{"formula": "BaPtSn3", "sg": "I4mm", "xc": "DFT-r2SCAN", "volume [Å³ per atom]": 27.1}
{"formula": "TlCuThTe3", "sg": "Cmcm", "xc": "r2SCAN+rVV10", "volume [Å³ per atom]": 31.8}
{"formula": "NaCl-type lutetium monotelluride", "xc": "DFT-r2SCAN", "volume [Å³ per atom]": 27.4, "experiment": "volume 26.48 Å³/atom (diffraction)"}
{"formula": "Te2ICl", "sg": "C2/m", "xc": "HSE06+D3", "volume [Å³ per atom]": 32.4}
{"formula": "SrZrN2", "sg": "R-3m", "xc": "r2SCAN+rVV10", "volume [Å³ per atom]": 14.5}
{"formula": "Sc3BN", "sg": "P3m1", "xc": "DFT-r2SCAN", "volume [Å³ per atom]": 15.6}
{"formula": "PaSe", "sg": "C2/m", "xc": "DFT-r2SCAN", "volume [Å³ per atom]": 24.4}
{"formula": "strontium tellurite (SrTeO3)", "sg": "Ama2", "xc": "BEEF-vdW", "volume [Å³ per atom]": 17.6, "experiment": "SrTeO3 (C2): volume 17.89 Å³/atom (295 K, diffraction)"}
{"formula": "trigonal lithium metaniobate", "xc": "vdW-DF-cx", "volume [Å³ per atom]": 10.6, "experiment": "volume 10.63 Å³/atom (293 K, diffraction)"}
{"formula": "LiPt2Cu", "sg": "Pmm2", "xc": "DFT-PBEsol", "volume [Å³ per atom]": 13.4}
{"formula": "Tl2BiF5", "sg": "Amm2", "xc": "r2SCAN+rVV10", "volume [Å³ per atom]": 18.4}
{"formula": "SiO2", "sg": "I4/m", "xc": "r2SCAN+rVV10", "volume [Å³ per atom]": 14.7, "experiment": "SiO2 (P3221): volume 12.57 Å³/atom (diffraction)"}
{"formula": "molybdenum(IV) selenide (MoSe2)", "sg": "P-6m2", "xc": "HSE06+D3", "volume [Å³ per atom]": 20.7}
{"formula": "ScRh3HgIn", "sg": "P3m1", "xc": "DFT-r2SCAN", "volume [Å³ per atom]": 16.4}
{"formula": "ThU3B8", "sg": "P6/mmm", "xc": "DFT-r2SCAN", "volume [Å³ per atom]": 11.7}
{"formula": "TaIrSn", "sg": "F-43m", "xc": "r2SCAN+rVV10", "volume [Å³ per atom]": 19.6}